Sc3InN4 (space group Pm-3m) was studied in PET-MAD-S 1.6 (machine-learned potential), where its V/N equals 12 Å^3/atom. Within PBE+rVV10L, CuAu-ordered Ga2PAs (space group P-4m2) is found to have a V/N of 22 Å^3/atom. Ca2TiSnO6 (space group Fm-3m) was studied in vdW-DF-C09, where its V/N equals 12 Å^3/atom. Within PET-OMAD-S (machine-learned potential), MgZn2O3 (space group P63mc) (uniaxial strain ∥ [1-100]: +2.4%) is found to have a V/N of 12 Å^3/atom. In the lab, GaN5O14 (C2) at ambient pressure shows a volume of 12.78 Å³/atom (173 K, diffraction). GaN5O14 (space group I-4) (at a pressure of 1.5 GPa) was studied in PET-OMat-S+D3(BJ) (machine-learned potential), where its V/N equals 12 Å^3/atom. NbTiMoN3 (space group Amm2) was studied in r²SCAN, where its V/N equals 10 Å^3/atom. LaYIn2O6 (space group P3m1) (at a pressure of 6 GPa) was studied in r²SCAN, where its V/N equals 13 Å^3/atom. In experiments on NbCoSn (F-43m), the volume is 17.53 Å³/atom (diffraction). NbCoSn half-Heusler was studied in GGA-PBEsol, where its V/N equals 17 Å^3/atom. K2HgSnI6 (space group P4/mmm) was studied in GGA-PBE, where its V/N equals 46 Å^3/atom. When unstrained Cu2GeSe3 (Cc) is measured, the volume is 21.48 Å³/atom (293 K, diffraction). Within GGA-PBEsol, orthorhombic Cu2GeSe3 (space group Imm2) (-0.5% biaxial strain in the (001) plane) is found to have a V/N of 21 Å^3/atom. ordered W0.25Mo0.75S2 (space group Imm2) was studied in r2SCAN+D3(BJ), where its V/N equals 18 Å^3/atom. In the lab, RhNiAs (P4/nmm) shows a volume of 12.93 Å³/atom (diffraction). RhNiAs (space group P4/nmm) was studied in PET-OMat-S (machine-learned potential), where its V/N equals 13 Å^3/atom. Within GGA-PBEsol, Al6AsSb5 (space group Cm) is found to have a V/N of 28 Å^3/atom. MgSnN2 (magnesium tin nitride) (space group P-6m2) was studied in GGA-PBEsol, where its V/N equals 13 Å^3/atom. Ga3ScO6 (space group R-3) (R-3-ordered, unlike-pair fraction 29%) was studied in GFN1-xTB (tight binding), where its V/N equals 10 Å^3/atom. NbTi3O8 (space group R-3m) (at 2.5 GPa) was studied in GGA-PBEsol, where its V/N equals 9 Å^3/atom.